Calculated properties

ordered W$_{0.5}$Mo$_{0.5}$S$_3$ (P4/mmm) was studied in PET-OMAD-S (machine-learned potential) (remark: without LO-TO splitting), where its highest zone-center phonon equals 437 cm⁻¹.

Mg$_3$ScGaO$_6$ (R3m) (shear strain of +0.75% between the [1$\bar{1}$00] and [0001] directions) was studied in r2SCAN meta-GGA, where its electron effective mass equals 0.51 electron masses.

Within GGA-PBEsol, fluorite-type CoSi2 (Fm-3m) (-0.8% biaxial strain in the (001) plane) is found to have a lowest optical phonon at the zone centre (negative if imaginary) of 333.1 cm⁻¹.

Within r2SCAN meta-GGA, B1 KCl (under 8 GPa) is found to have a lattice constant a of 5.821 Å, a density of 2.510 g/cm³, a mean distance to the nearest neighbour of 2.911 Å, a shortest distance from Cl to its first shell of neighbours of 2.911 Å, a longest distance from Cl to its first shell of neighbours of 2.911 Å and a change in volume of -20.68 %. When KCl (Fm-3m) at ambient pressure is measured, a = 6.23 Å. When KCl (sylvite, Fm-3m) at ambient pressure is measured, the density is 1.99 g/cm³ (specific gravity).

Co$_3$Pt$_3$PdZn (P4mm) was studied in DFT-LDA, where its computed band gap equals 0.00 eV.

Cd$_3$Al (I4/mmm) (under 8 GPa) was studied in GGA-PBE, where its computed band gap equals 0.00 eV.

Within PBE+D3(BJ), Sb2O3 (P-421c) is found to have a computed smallest direct gap of 1.827 eV. When Sb2O3 (Pccn) is measured, the optical gap is 3.32 eV (taking the transition as direct, at an unstated temperature, by diffuse reflectance, on a powder).

CoCu (Cmmm) (under 20 GPa) was studied in GGA-PBEsol, where its longest distance from Cu to its first shell of neighbours equals 2.808 Å and its change in volume equals -7.916 %.

NbMoN$_2$ (P3m1) was studied in GGA-PBE, where its volume equals 12.8 Å³ per atom.

Within r2SCAN meta-GGA, Fe$_5$Co$_4$Ni (P4/mmm) is found to have a magnetic moment of 2.30 μB per atom. Experimentally, Fe5Co4Ni (alloy, Im-3m) has a saturation moment per atom of 2.126 μB (300 K, VSM saturation at room temperature).

ordered BeSe$_{0.75}$S$_{0.25}$ (P$\bar{4}$3m) ((111) biaxial strain, ε$_∥$ = -3%, ε$_⊥$ = 0) was studied in GW (G₀W₀@PBE), where its computed smallest direct gap equals 3.414 eV.

Within HSE06@PBE, BiF$_3$ (Fm$\bar{3}$m) is found to have a computed smallest direct gap of 6.099 eV.